When I1 Mg2 Sb1 [R3m] is calculated with SevenNet-l3i5+D3(BJ) (machine-learned potential) (remark: without LO-TO splitting), the highest phonon wavenumber at q = 0 (without LO–TO splitting) is 293 cm-1.
When InGaPSb [Pmm2] is calculated with PBE (remark: without LO-TO splitting), the highest phonon wavenumber at q = 0 (without LO–TO splitting) is 296 cm-1.
In the lab, I1 O4 Rb1 (I41/a) shows a highest zone-centre phonon of 853.3 cm⁻¹ (powder, 293 K, Raman). We ran MACE-MPA-0 (machine-learned potential) on I1 O4 Rb1 [F-43m] (remark: without LO-TO splitting) and found that its highest phonon wavenumber at q = 0 (without LO–TO splitting) is 807 cm-1.
When TaWMoN₃ (tantalum tungsten molybdenum nitride) [R3] (+0.75% equibiaxial strain in (0001)) is calculated with PET-MAD-S 1.6 (machine-learned potential) (remark: without LO-TO splitting), the highest phonon wavenumber at q = 0 (without LO–TO splitting) is 500 cm-1.
When unstrained TaAs (non-centrosymmetric body-centred tetragonal, I41md) is measured, the highest zone-centre phonon is 260.9 cm⁻¹ (single crystal, 300 K, polarized Raman scattering). When TaAs [P-6m2] (+3% biaxial strain in the (0001) plane, other dimensions held) is calculated with PBE (remark: without LO-TO splitting), the highest phonon wavenumber at q = 0 (without LO–TO splitting) is 224 cm-1.
As measured, Ge0.875Sn0.125 (alloy, diamond cubic, biaxially strained, Fd-3m) has a highest zone-centre phonon of 291.1 cm⁻¹ (film, 300 K, Raman spectroscopy). We ran LDA on ordered Ge₀.₈₇₅Sn₀.₁₂₅ [P3m1] (remark: without LO-TO splitting) and found that its highest phonon wavenumber at q = 0 (without LO–TO splitting) is 285 cm-1.
We ran PBE+D3 on ordered In₀.₅Ga₀.₅Se [P6₃mc] (remark: without LO-TO splitting) and found that its highest phonon wavenumber at q = 0 (without LO–TO splitting) is 278 cm-1.
When C7 Si1 [P-43m] (+2.4% equibiaxial strain in (001)) is calculated with MEAM (force field) (remark: without LO-TO splitting), the highest phonon wavenumber at q = 0 (without LO–TO splitting) is 1076 cm-1.
We ran SevenNet-l3i5 (machine-learned potential) on AgCuHgI₄ (silver copper mercury iodide) [P222] (under biaxial strain of +2.4% in the (100) plane, other dimensions fixed) (remark: without LO-TO splitting) and found that its highest phonon wavenumber at q = 0 (without LO–TO splitting) is 128 cm-1.
We ran PBE+D3(BJ) on InGaS2 [R3m] (remark: without LO-TO splitting) and found that its highest phonon wavenumber at q = 0 (without LO–TO splitting) is 323 cm-1.
We ran PET-OMAD-S (machine-learned potential) on HfZr₃WC₅ (hafnium zirconium tungsten carbide) [R3m] (remark: without LO-TO splitting) and found that its highest phonon wavenumber at q = 0 (without LO–TO splitting) is 692 cm-1.
When ZrSi₃ (zirconium silicide) [I4/mmm] is calculated with PBE (remark: without LO-TO splitting), the highest phonon wavenumber at q = 0 (without LO–TO splitting) is 328 cm-1.
We ran PET-MAD-S 1.6 (machine-learned potential) on intermetallic BaY₂Zr [P-6m2] (remark: without LO-TO splitting) and found that its highest phonon wavenumber at q = 0 (without LO–TO splitting) is 163 cm-1.
We ran bond-order (force field) on Cd3 Se1 Te2 [P3m1] (6 GPa) (remark: without LO-TO splitting) and found that its highest phonon wavenumber at q = 0 (without LO–TO splitting) is 249 cm-1.
We ran SevenNet-l3i5 (machine-learned potential) on Ba₃EuSi₈ (barium europium silicide) [Cmmm] (remark: without LO-TO splitting) and found that its highest phonon wavenumber at q = 0 (without LO–TO splitting) is 344 cm-1.
When unstrained GaAs (F-43m) is measured, the highest zone-centre phonon is 269 cm⁻¹ (far-infrared ellipsometry). We ran Tersoff (force field) on zinc blende GaAs [F-43m] (+1% equibiaxial strain in (110)) (remark: without LO-TO splitting) and found that its highest phonon wavenumber at q = 0 (without LO–TO splitting) is 344 cm-1.